How well do first-principles methods describe C2H6CsNO4S2 (P21/c)?

Volume. Calculations give 12.58 Å³/atom with r2SCAN+rVV10. Measurements give 13.01 Å³/atom (diffraction).